{"formula": "SrAgP", "sg": "P63/mmc", "xc": "PBE0", "calculated min. direct gap [eV]": 1.499}
{"formula": "CsRbMg3SiAs4", "sg": "No. 3", "case": "+4.5% [010]/[100] shear strain", "xc": "DD-RSH-CAM", "calculated min. direct gap [eV]": 2.111}
{"formula": "Fr2NaGaCl5F", "sg": "No. 107", "case": "+1.8% [110]/[001] shear strain", "xc": "PBEsol", "calculated min. direct gap [eV]": 2.990}
{"formula": "Ruddlesden–Popper Sr3Ti2O7", "xc": "GW (G₀W₀@r2SCAN)", "calculated min. direct gap [eV]": 4.041}
{"formula": "Ga6P3As2Sb", "sg": "P-4m2", "xc": "HISS", "calculated min. direct gap [eV]": 1.699}
{"formula": "MgAl2HfO6", "sg": "No. 146", "case": "with the lattice vectors of MgSc2HfO6", "xc": "HSE06", "calculated min. direct gap [eV]": 5.720}
{"formula": "barium metasilicate", "sg": "No. 221", "case": "with the lattice vectors of SrSiO3", "xc": "HSE06", "calculated min. direct gap [eV]": 4.669}
{"formula": "MgY2F8", "sg": "No. 12", "xc": "AM05", "calculated min. direct gap [eV]": 7.422}
{"formula": "In2Ga2SSe3", "sg": "No. 6", "case": "(001) in-plane biaxial strain of -3%, no out-of-plane cell relaxation", "xc": "HSE06+D3(BJ)", "calculated min. direct gap [eV]": 1.758, "strain energy E_s [meV/atom]": 17.20, "average in-plane stress (tensile positive) [GPa]": -3.910}
{"formula": "CsLiI2", "sg": "No. 129", "case": "+3% [001] uniaxial strain, lateral dimensions fixed", "xc": "HSE06", "calculated min. direct gap [eV]": 4.930}
{"formula": "InAlSb2", "sg": "No. 115", "case": "biaxial ε_∥ = -0.8%, (001) plane", "xc": "HSE06", "calculated min. direct gap [eV]": 1.179, "strain energy E_s [meV/atom]": 0.995, "average in-plane stress (tensile positive) [GPa]": -0.629}
{"formula": "Ga3BP4", "sg": "No. 160", "case": "uniaxial strain ε = -2% along [0001]", "xc": "LDA", "calculated min. direct gap [eV]": 0.775}
{"formula": "In5Al2AsSb6", "sg": "No. 160", "xc": "HSE06", "calculated min. direct gap [eV]": 0.190}
{"formula": "InAlB2As4", "sg": "No. 25", "xc": "HSE06", "calculated min. direct gap [eV]": 0.943}
{"formula": "shirokshinite (KNaMg2Si4O10F2)", "xc": "HSE06", "calculated min. direct gap [eV]": 7.175}
{"formula": "CsRbLi3I5", "sg": "No. 8", "xc": "evGW0@r2SCAN", "calculated min. direct gap [eV]": 6.168}
{"formula": "zirconium orthosilicate", "sg": "No. 141", "case": "biaxial ε_∥ = +1%, (110) plane", "xc": "PBEsol", "calculated min. direct gap [eV]": 4.931}
{"formula": "YScInN3", "sg": "No. 156", "case": "biaxial ε_∥ = -1%, (0001) plane", "xc": "DD-RSH-CAM", "calculated min. direct gap [eV]": 3.156}
{"formula": "TiSi2C3", "sg": "No. 156", "case": "biaxial ε_∥ = +1%, (10-10) plane", "xc": "HSE06", "calculated min. direct gap [eV]": 2.027}
{"formula": "Ga6PAs5", "sg": "P-4m2", "case": "on the lattice of Al6PAs5", "xc": "r2SCAN0", "calculated min. direct gap [eV]": 2.396}
{"formula": "chalcopyrite zinc germanium arsenide", "sg": "No. 122", "experimental value": "band gap = 1.15 eV", "xc": "LAK", "calculated min. direct gap [eV]": 0.959}
{"formula": "Mg3Cd2O5", "sg": "No. 12", "xc": "HSE06", "calculated min. direct gap [eV]": 3.321}
{"formula": "KCd2InSe4", "sg": "No. 121", "case": "biaxial ε_∥ = +1%, (001) plane", "xc": "r²SCAN", "calculated min. direct gap [eV]": 0.989}
{"formula": "GaAl2BAs4", "sg": "R3m", "xc": "r2SCAN+SOC", "calculated min. direct gap [eV]": 0.360}